Crystal; System; Method; Calculated largest gap near E_F [eV]; Calculated energy of the lowest unoccupied state relative to the highest occupied state [eV]; Total magnetic moment per cell [Bohr magnetons]; Largest single-site spin moment (m_max) [Bohr magnetons]; measured
tetragonal lanthanum vanadate; iron-for-vanadium substitution, substitution level 1/6; HSE06 hybrid DFT; 2.409; 2.409; 3; 2.325; undoped LaVO4 (monoclinic monazite, P21/c): band gap = 3.5 eV (powder)